First-principles data

ThTiO4 in I41/a, tetragonal by hybrid DFT (HSE06) → average volume per atom 13.0 Å3/atom
CuSe3S6 in C2, monoclinic by DFT (PBE) → average volume per atom 38.0 Å3/atom
Ba5Pb11F32 in Pm, monoclinic by PBE0 → average volume per atom 17.2 Å3/atom
BiZnF6 in R-3, rhombohedral by DFT (PBEsol) → average volume per atom 17.0 Å3/atom
BaSnF4 in P4/nmm by HSE06+D3 → average volume per atom 16.8 Å3/atom
BaF in Fm-3m by DFT (PBE) → average volume per atom 23.8 Å3/atom
LaPdAuSn2 in P4/nmm, tetragonal by DFT (r2SCAN) → average volume per atom 23.7 Å3/atom
Cs2TlNiO4 in Cmc21, orthorhombic by r2SCAN+U → average volume per atom 21.2 Å3/atom
CoMnO(PO4) in C2/c, monoclinic by DFT (r2SCAN) → average volume per atom 11.0 Å3/atom
K4Li2Y3H10 in I4/mmm, tetragonal by DFT (PBE) → average volume per atom 19.3 Å3/atom
LaPt3Be2 in P6/mmm, hexagonal by DFT (r2SCAN) → average volume per atom 15.6 Å3/atom
Mn(NH2)2 in C2/m, monoclinic by DFT (r2SCAN) → average volume per atom 9.6 Å3/atom [experiment: Mn(NH2)2 (I41/acd): volume 9.42 Å³/atom (diffraction)]